Computed values

optB86b-vdW gives Nb3CrN4 (Imm2, #44) a DOS at EF of 0.377 states/eV per atom.
PBE gives La2MnCoO6 (R-3, #148) a N(E) within ~0.2 eV of EF of 0.544 states/eV per atom, a spin polarisation near the Fermi level of -96.02 % and a maximum atom-resolved spin moment of 2.872 Bohr magnetons.
LDA gives Hf3ZrNb2N6 (P3m1, #156) (+2.4% isotropic strain within the (0001) plane) a N(E) within ~0.4 eV of EF of 0.394 states/eV per atom.
r²SCAN predicts that In (Im-3m) has an atomic volume of 26.8 A^3/atom. Experimentally, In (I4/mmm) has a volume of 26.02 Å³/atom (diffraction).
PBEsol gives a sheet of WVS4 a N(E) within ~0.2 eV of EF of 0.511 states/eV per atom.
PET-OMat-S (machine-learned potential) predicts that TiBi2AlO6 (R-3, #148) (+2.4% isotropic strain within the (0001) plane) has an atomic volume of 12.3 A^3/atom.
optB88-vdW gives YScInN3 (C2/m) (remark: doubtful: it includes the strain energy of another functional's geometry) a ΔEf of -1.50 eV atom⁻¹.
r²SCAN predicts that Cs2FeGe2O6 (C222_1, #20) has a net magnetization of 0.36 μ_B/atom.
PET-MAD-S 1.6+D3(BJ) (machine-learned potential) predicts that ZnGaAlS4 (I-4, #82) has a ΔEf of -1.13 eV atom⁻¹.
PBEsol predicts that rhombohedral Al4C3 (R-3m) (-1.5% biaxial strain in the (0001) plane) has a total (electronic + ionic) dielectric constant of 16.4.
optB88-vdW gives Ba2ScNbO6 (P4/mmm, #123) (-3% isotropic strain within the (001) plane) (remark: doubtful) an electron effective mass m* of 0.43 m_0.
PBE+D4 predicts that Al3P2As (P3m1) (remark: doubtful: it includes the strain energy of another functional's geometry) has a ΔEf of -0.55 eV atom⁻¹.
PBEsol gives SrCaPbTiO6 (I-4, #82) ((001) plane strained biaxially by -2.25%, remaining dimensions unchanged) a calculated min. direct gap of 1.937 eV.
PET-OMAD-S+D3(BJ) (machine-learned potential) predicts that ZrPCl (P3m1) has a ΔEf of -1.15 eV atom⁻¹.
GW (G0W0 from PBEsol) gives O3-NaScO2 (R-3m) (-1.5% biaxial strain in the (0001) plane) a calculated min. direct gap of 7.113 eV.
LDA gives InCu3O2 (P2, #3) (+3.6% isotropic strain within the (001) plane) a total energy per atom referenced to zero strain of 1.562 meV/atom and a mean in-plane normal stress in the tension-positive convention of 0.608 GPa.